formula & symmetry & system & measured & theory & remark & highest-frequency Γ mode without LO–TO splitting [cm^-1] \\
\hline
Rb$_2$CaCdF$_6$ & Fm$\bar{3}$m & - & - & r2SCAN+D3(BJ) & without LO-TO splitting & 506 \\
trigonal MoNb$_2$ZrS$_8$ & P3m1 & - & - & rVV10 & without LO-TO splitting & 397 \\
Al5P2AsSb2 & I-4m2 & - & - & PET-MAD-S 1.6 (machine-learned potential) & without LO-TO splitting & 429 \\
hexagonal Al$_5$V & P6$_3$22 & - & - & r2SCAN & without LO-TO splitting & 425 \\
rhombohedral SnCuAsTe & R3m & - & - & PBEsol & without LO-TO splitting & 223 \\
HfS & I41md & - & - & r2SCAN & without LO-TO splitting & 361 \\
tetragonal In$_3$Hg$_2$Na$_3$Te$_8$ & P-4 & at 1.5 GPa & - & HSE06 & without LO-TO splitting & 198 \\
In5ScN6 & P31m & - & - & GFN1-xTB (tight binding) & without LO-TO splitting & 543 \\
delafossite InAgO$_2$ & - & +2.4% uniaxial strain along [1-100], other dimensions held & unstrained InAgO2 (3-layer polytype, R-3m): highest zone-centre phonon 614 cm⁻¹ (powder, Raman) & HSE06 & without LO-TO splitting & 600 \\
rhombohedral ordered Hg$_{0.4}$Zn$_{0.6}$S & R3m & +2% uniaxial strain along [11-20], other dimensions held & - & SevenNet-l3i5 (machine-learned potential) & without LO-TO splitting & 306 \\
HfSnSe2Te2 & P-3m1 & -1.2% uniaxial strain along [0001] & - & HSE06+D3(BJ) & without LO-TO splitting & 256 \\
trigonal Zn$_2$CdSe$_3$ & P3m1 & - & - & PBEsol & without LO-TO splitting & 226 \\